Within r2SCAN+rVV10, CH4FMgNa3O7P2 (P21/m) is found to have a hydrostatic pressure coefficient of the energy gap of 104 meV/GPa, a computed ∂E_g/∂(ln V) of -5.59 eV, a computed dE_g^dir/d ln V of -5.59 eV and a K of 53.7 GPa.
Within r2SCAN, AgFO3S (No. 4) is found to have a hydrostatic pressure coefficient of the energy gap of -21.0 meV/GPa, a computed ∂E_g/∂(ln V) of 0.56 eV, a computed dE_g^dir/d ln V of 0.35 eV and a K of 26.9 GPa.
CrO24P6Ti3 (No. 146) was studied in r2SCAN, where its hydrostatic pressure coefficient of the energy gap equals 26.2 meV/GPa, its computed ∂E_g/∂(ln V) equals -1.43 eV, its computed dE_g^dir/d ln V equals -1.41 eV and its K equals 54.7 GPa.
Within r2SCAN, K(IF5)2(HF2) (I4/mcm) is found to have a hydrostatic pressure coefficient of the energy gap of -32.9 meV/GPa, a computed ∂E_g/∂(ln V) of 0.71 eV, a computed dE_g^dir/d ln V of 0.71 eV and a K of 21.5 GPa.
Bi2CaO6Zr (No. 146) was studied in r2SCAN, where its hydrostatic pressure coefficient of the energy gap equals -9.9 meV/GPa, its computed ∂E_g/∂(ln V) equals 0.63 eV, its computed dE_g^dir/d ln V equals 0.88 eV and its K equals 62.9 GPa.
Within r2SCAN+rVV10, BaGa2Te4 (No. 125) is found to have a hydrostatic pressure coefficient of the energy gap of -126 meV/GPa, a computed ∂E_g/∂(ln V) of 3.22 eV, a computed dE_g^dir/d ln V of 3.26 eV and a K of 25.5 GPa.
AgN3O4 (No. 61) was studied in r2SCAN, where its hydrostatic pressure coefficient of the energy gap equals -38.0 meV/GPa, its computed ∂E_g/∂(ln V) equals 0.64 eV, its computed dE_g^dir/d ln V equals 0.64 eV and its K equals 16.9 GPa.
6H-Ba3O9SrTa2 was studied in r2SCAN, where its hydrostatic pressure coefficient of the energy gap equals -10.9 meV/GPa, its computed ∂E_g/∂(ln V) equals 0.97 eV, its computed dE_g^dir/d ln V equals 0.34 eV and its K equals 89.1 GPa.
Within r2SCAN+rVV10, C14H28N4O18S2V2 (P-1) is found to have a hydrostatic pressure coefficient of the energy gap of -20.4 meV/GPa, a computed ∂E_g/∂(ln V) of 0.46 eV, a computed dE_g^dir/d ln V of 0.45 eV and a K of 22.7 GPa.
Within r2SCAN, LuO6RuSr2 (No. 14) is found to have a hydrostatic pressure coefficient of the energy gap of -5.7 meV/GPa, a computed ∂E_g/∂(ln V) of 0.89 eV, a computed dE_g^dir/d ln V of 1.03 eV, a relative change in magnetic moment per unit volumetric strain, (dM/M)/(dV/V) of 0.13 and a K of 156 GPa.
Within r2SCAN+rVV10, Al2Ca2Se5 (No. 164) is found to have a hydrostatic pressure coefficient of the energy gap of 72.8 meV/GPa, a computed ∂E_g/∂(ln V) of -2.61 eV, a computed dE_g^dir/d ln V of -2.61 eV and a K of 35.8 GPa.
Within r2SCAN, BiRhTe (No. 198) is found to have a hydrostatic pressure coefficient of the energy gap of 5.4 meV/GPa, a computed ∂E_g/∂(ln V) of -0.55 eV, a computed dE_g^dir/d ln V of -0.58 eV and a K of 103 GPa.
Ga2O7SiSr2 (No. 4) was studied in r2SCAN, where its hydrostatic pressure coefficient of the energy gap equals 37.0 meV/GPa, its computed ∂E_g/∂(ln V) equals -3.63 eV, its computed dE_g^dir/d ln V equals -3.29 eV and its K equals 98.2 GPa.
Within r2SCAN, AgGeS3Sc (No. 63) is found to have a hydrostatic pressure coefficient of the energy gap of -56.3 meV/GPa, a computed ∂E_g/∂(ln V) of 2.33 eV, a computed dE_g^dir/d ln V of 0.40 eV and a K of 41.4 GPa.
Within r2SCAN, BaF2 (No. 189) is found to have a hydrostatic pressure coefficient of the energy gap of 34.9 meV/GPa, a computed ∂E_g/∂(ln V) of -2.39 eV, a computed dE_g^dir/d ln V of -2.39 eV and a K of 68.4 GPa. In the lab, BaF2 (Fm-3m) shows a bulk modulus of 57.6 GPa.
B6CdO18Pb8 (No. 148) was studied in r2SCAN, where its hydrostatic pressure coefficient of the energy gap equals -111 meV/GPa, its computed ∂E_g/∂(ln V) equals 4.43 eV, its computed dE_g^dir/d ln V equals 4.08 eV and its K equals 40.0 GPa.
Al2O6Sr3 (No. 139) was studied in r2SCAN, where its hydrostatic pressure coefficient of the energy gap equals 27.7 meV/GPa, its computed ∂E_g/∂(ln V) equals -3.69 eV, its computed dE_g^dir/d ln V equals 0.24 eV and its K equals 133 GPa.
Within r2SCAN+rVV10, InSb3Se6 (P21/m) is found to have a hydrostatic pressure coefficient of the energy gap of 7.3 meV/GPa, a computed ∂E_g/∂(ln V) of -0.18 eV, a computed dE_g^dir/d ln V of -0.18 eV and a K of 25.1 GPa.
Ge2SiAs3 (C2/m) was studied in r2SCAN+rVV10, where its hydrostatic pressure coefficient of the energy gap equals -238 meV/GPa, its computed ∂E_g/∂(ln V) equals 5.29 eV, its computed dE_g^dir/d ln V equals 5.34 eV and its K equals 22.2 GPa.
Within r2SCAN, Gd2O2Te (I4/mmm) is found to have a hydrostatic pressure coefficient of the energy gap of 20.3 meV/GPa, a computed ∂E_g/∂(ln V) of -1.65 eV, a computed dE_g^dir/d ln V of -0.97 eV, a relative change in magnetic moment per unit volumetric strain, (dM/M)/(dV/V) of 0.01 and a K of 81.2 GPa.
Within r2SCAN, As2HgO7Sr (No. 2) is found to have a hydrostatic pressure coefficient of the energy gap of 24.3 meV/GPa, a computed ∂E_g/∂(ln V) of -1.69 eV, a computed dE_g^dir/d ln V of -1.67 eV and a K of 69.3 GPa.
NiF3 (C2/m) was studied in r2SCAN+U+rVV10, where its hydrostatic pressure coefficient of the energy gap equals -14.8 meV/GPa, its computed ∂E_g/∂(ln V) equals 0.46 eV, its computed dE_g^dir/d ln V equals 0.69 eV, its relative change in magnetic moment per unit volumetric strain, (dM/M)/(dV/V) equals 0.15 and its K equals 30.8 GPa.
BaGaO5Sb (No. 15) was studied in r2SCAN, where its hydrostatic pressure coefficient of the energy gap equals 80.2 meV/GPa, its computed ∂E_g/∂(ln V) equals -8.97 eV, its computed dE_g^dir/d ln V equals -8.42 eV and its K equals 112 GPa.
Fe3O2F2 (Pmma) was studied in r2SCAN+U, where its hydrostatic pressure coefficient of the energy gap equals -6.7 meV/GPa, its computed ∂E_g/∂(ln V) equals 0.78 eV, its computed dE_g^dir/d ln V equals -0.32 eV, its relative change in magnetic moment per unit volumetric strain, (dM/M)/(dV/V) equals 0.10 and its K equals 116 GPa.
Within r2SCAN+U, CrGeIrO6 (No. 102) is found to have a hydrostatic pressure coefficient of the energy gap of -12.3 meV/GPa, a computed ∂E_g/∂(ln V) of 3.05 eV, a computed dE_g^dir/d ln V of 2.87 eV, a relative change in magnetic moment per unit volumetric strain, (dM/M)/(dV/V) of 0.69 and a K of 248 GPa.
Within r2SCAN, post-aragonite SrCO3 (Pmmn) is found to have a hydrostatic pressure coefficient of the energy gap of 6.1 meV/GPa, a computed ∂E_g/∂(ln V) of -0.42 eV, a computed dE_g^dir/d ln V of -0.74 eV and a K of 67.9 GPa. Experimentally, SrCO3 (Pnma) has a bulk modulus of 64 GPa (Brillouin scattering).
O6Sr2TiZr (No. 99) was studied in r2SCAN, where its hydrostatic pressure coefficient of the energy gap equals 11.3 meV/GPa, its computed ∂E_g/∂(ln V) equals -1.73 eV, its computed dE_g^dir/d ln V equals 0.01 eV and its K equals 153 GPa.
O8PdSrV2 (No. 164) was studied in r2SCAN, where its hydrostatic pressure coefficient of the energy gap equals 18.5 meV/GPa, its computed ∂E_g/∂(ln V) equals -1.49 eV, its computed dE_g^dir/d ln V equals -2.44 eV and its K equals 80.6 GPa.
Mg2O8Pd3 (No. 12) was studied in r2SCAN, where its hydrostatic pressure coefficient of the energy gap equals 10.0 meV/GPa, its computed ∂E_g/∂(ln V) equals -1.32 eV, its computed dE_g^dir/d ln V equals -1.42 eV and its K equals 133 GPa.
Ti2FePdBi2 (I-42d) was studied in r2SCAN, where its hydrostatic pressure coefficient of the energy gap equals 20.3 meV/GPa, its computed ∂E_g/∂(ln V) equals -1.86 eV, its computed dE_g^dir/d ln V equals -2.92 eV, its relative change in magnetic moment per unit volumetric strain, (dM/M)/(dV/V) equals 3.91 and its K equals 91.7 GPa.
Within r2SCAN, As3PSi2Zn2 (No. 5) is found to have a hydrostatic pressure coefficient of the energy gap of -25.4 meV/GPa, a computed ∂E_g/∂(ln V) of 2.05 eV, a computed dE_g^dir/d ln V of 2.05 eV and a K of 81.0 GPa.
Within r2SCAN+rVV10, C2H12F6N2Si (No. 58) is found to have a hydrostatic pressure coefficient of the energy gap of 178 meV/GPa, a computed ∂E_g/∂(ln V) of -3.05 eV, a computed dE_g^dir/d ln V of -3.23 eV and a K of 17.1 GPa.